- tetragonal In3Zr (space group I4/mmm), (112) surface: PET-MAD, on a structure that it relaxed and DFT didn't adsorption energy of H by a learned potential, which relaxed the structure -0.27 eV, adsorption energy of CO by a learned potential, which relaxed the structure -1.55 eV, adsorption energy of H less that of CO by a learned potential, which relaxed the structure 1.28 eV
- LaNiP (space group P63/mmc): r2SCAN magnetic moment 0.00 μB/atom
- trigonal yttrium oxyfluoride: an estimate of Ce³⁺'s light (PBEsol ΔSCF and a learned potential's force constants, scaled to measurement) estimated energy of Ce³⁺'s 5d-4f emission 3.30 eV
- rhombohedral AuCoO2 (space group R-3m): r2SCAN density 10.92 g/cm³, energy above competing phases -69 meV/atom, cohesive energy 4.38 eV/atom
- Si with 25% Ge, doped with 10^20.02 cm⁻³ Ga, grown at 900 °C: HSE (25% exact exchange in Si, 33% in Ge) defect energies with mass action (remark: in holes, at the solubility limit) log10 of the doping limit per cm³ 19.91
- rock-salt ZrSe (space group Fm-3m): r2SCAN density 6.89 g/cm³, energy above competing phases 388 meV/atom, cohesive energy 5.27 eV/atom, states at Fermi level 0.77 per eV per atom
- NV defect (q = −1) in 3C-SiC with one Sn atom in a back position and strain components of +0.5%, +0.5% and 0%: our DFT code (PBE, 216 sites) zero-field splitting D 913.1 MHz, contact coupling a of ¹³C at C1 71.5 MHz, dipolar coupling b of ¹³C at C1 22.2 MHz
- rock-salt cadmium oxide, (100) surface: r²SCAN+rVV10 surface energy 0.98 J/m2 [observed: CdO (Fm-3m): mean surface energy 0.5 J/m² (rough surface enthalpy from heat of dissolution of powder, heat of solution calorimetry)]
- orthorhombic AlYS3 (space group Pnma): HSE06 calculated least direct gap 3.48 eV
- surface with H3C–Si(O)(O)–O–Si–CH3 dimers under +1% strain: PBE strain and crowding energy 0.73 eV per dimer
- IrGa (space group P213), (201) surface: r2SCAN surface energy 1.91 J/m2
- Ac2PoO2 (space group I4/mmm): r²SCAN+rVV10 volume 25.1 Å³/atom
- Na2CoIrS4 (space group P2/m): r²SCAN+rVV10 magnetic moment 0.00 μB/atom
- Cu3PS4 (space group I-42m): an optimally tuned hybrid (PBE-based, with a spin-orbit correction) calculated excess of the least direct gap over the band gap, by the optimally tuned hybrid 0.00 eV
- Cs2Na6Pd (space group P-4m2): r²SCAN+rVV10 density 1.71 g/cm³, cohesive energy 1.33 eV/atom
- MoC on 2.9 nm HfO2 and 0.4 nm SiO2, cap plane with 1 Al, contact plane with 2 Ir: our DFT code (LDA) threshold voltage 0.403 V, log10 of the gate leakage -7.77 A/cm², channel charge 4.61 10¹²/cm², effective work function 4.61 eV, work of separation 3.63 J/m²
- cubic Sn4Ir4Sr3 (space group I-43m), (110) surface: PBE surface energy 0.99 J/m2
- Ga3InAs4 with +1.6% applied strain: VASP (HSE06, coarse mesh) log10 of the direct hole Auger coefficient Cp -27.92 cm⁶/s, height of the lowest X or L valley 0.588 eV
- O3-ScNaO2: r²SCAN, at 300 K with vibrations volume at 300 K with vibrations by r2SCAN 11.84 Å³ per atom [observed: volume 11.77 Å³/atom (diffraction)]
- SiO2: α-quartz with 2 F and 2 H added, and 1 O removed, in charge state +2, structure 5c7cfb: our DFT code (PBEsol) energy from the start -0.76 eV
- CsN3 (space group C2/m), (201) surface: r²SCAN+rVV10 ionization potential 4.46 eV
- tetragonal BiY2O4I (space group P4/mmm): HSE06 calculated least direct gap 3.08 eV
- Si: silicon with 2 Cu and 1 Si added, structure 59c850: our DFT code (PBEsol) energy from the start -1.41 eV
- crystal of InP grown under hydrogen at 10^0 bar, anion share 0.8 and a temperature of 620 °C, with zinc doping of 10^16.8 per cm³: our DFT code (r²SCAN) log10 of the holes per cm³ 16.79, log10 of the compensating charge per cm³ 13.09, log10 of the solubility per cm³ 18.40, supersaturation -0.458 eV